Computed values

NiRhCu3 (Imm2) was studied in SevenNet-l3i5 (machine-learned potential), where its bulk modulus equals 163 GPa. In experiments on C16H8Br2N2O2 (P21/c), the highest zone-centre phonon is 3283 cm⁻¹ (powder, infrared absorption in KBr). C16H8Br2N2O2 (P2_1/c) was studied in MACE-MPA-0+D3(BJ) (machine-learned potential) (remark: without LO-TO splitting), where its maximum zone-center phonon frequency (no LO-TO splitting) equals 3182 cm^-1. HgMn6Se7 (I-4m2) was studied in LAK, where its largest atomic spin magnetic moment equals 4.501 μB. Sc5Co4Ga (P4/mmm) was studied in PBEsol+DMFT, where its maximum PM-phase persistent d-shell moment equals 0.257 μB, its largest instantaneous d-shell moment m_inst equals 1.428 μB and its quasiparticle mass renormalisation equals 1.456. Within MN15, HgGeTeO6 (P312) is found to have a computed band-gap energy of 4.31 eV. Within PBEsol+DMFT, Cu2CrSe4 (I-42m) is found to have a computed band-gap energy of 0.00 eV. Within HSE06 hybrid DFT, Sc2Ti2O7 (Fd-3m) (external pressure of 8 GPa) is found to have a volume of 10.3 Å3/atom. SnV2S5Te (P3m1) (biaxial ε∥ = +1.5%, (0001) plane) was studied in rev-vdW-DF2, where its volume equals 20.1 Å3/atom. Within PET-MAD-S 1.6 (machine-learned potential), Cs2SrZn2S4 (C2/m) is found to have a VRH shear modulus G of 17.44 GPa, a Hill-averaged Young's modulus of 43.05 GPa, an isotropic Poisson ratio (VRH) of 0.234, a longitudinal sound velocity vl (polycrystalline) of 3.543 km/s, a transverse acoustic velocity vT in polycrystalline form of 2.087 km/s and a θD^el of 226.2 K. Within SevenNet-l3i5 (machine-learned potential), Au3Cu2 (R-3m) is found to have an elastic stiffness constant C44 of 17.52 GPa, an isotropic Poisson ratio (VRH) of 0.433, a longitudinal sound velocity vl (polycrystalline) of 3.246 km/s, a transverse acoustic velocity vT in polycrystalline form of 1.118 km/s and a θD^el of 150.5 K. Within r2SCAN meta-GGA, TiCo5Pt4 (P4/mmm) is found to have a net spin moment of 0.99 Bohr magnetons per atom. Ni3Mg (I4/mmm) (fixed Pd3Mg cell) was studied in DFT (PBEsol), where its computed band-gap energy equals 0.00 eV. Sm2NiZnO6 (C2/m) was studied in DFT (PBEsol), where its net spin moment equals 1.00 Bohr magnetons per atom. Within HSE06 hybrid DFT, SrPb5Te6 (C2/m) (biaxial ε∥ = +1.5%, (001) plane) is found to have a computed band-gap energy of 1.48 eV. Within r2SCAN meta-GGA, WCo7 (I4/mmm) is found to have a net spin moment of 1.24 Bohr magnetons per atom. SnTiO3 (I4/m) was studied in WC (remark: doubtful: it includes the strain energy of another functional's geometry), where its formation energy from the elements equals -2.38 eV per atom. Within DFT (PBEsol), Cd4Pd2GaAl (P-6m2) (biaxial ε∥ = -2.4%, (0001) plane) is found to have a volume of 17.5 Å3/atom. Mg3Sc2O6 (R3m) was studied in HSE06 hybrid DFT, where its conduction-band effective mass equals 0.77 m₀. Cr2GaC MAX phase was studied in r2SCAN+SOC, where its N(E) within ~0.2 eV of EF equals 0.723 states/eV per atom. Within GW (G0W0 from r2SCAN), MgZnSSe (Pm) (biaxial ε∥ = +0.8%, (001) plane) is found to have a computed band-gap energy of 3.62 eV. Within AM05, Cu12Ga3Ge (Fmm2) is found to have a N(E) within ~0.4 eV of EF of 0.296 states/eV per atom. Dy3Zn3Si2Ge (P-62m) was studied in HSE06 hybrid DFT, where its net spin moment equals 1.77 Bohr magnetons per atom. Within r2SCAN meta-GGA, Ag2HgGeSe2Te2 (P1) (P1 atomic arrangement with 50% mixed pairs) (remark: doubtful: it includes the strain energy of another functional's geometry) is found to have a relative energy E_rel (reference: C2 ordering) of 60.95 meV/atom. Within r2SCAN meta-GGA, Sr2CoOsO6 (I4/m) is found to have a formation energy from the elements of -2.08 eV per atom.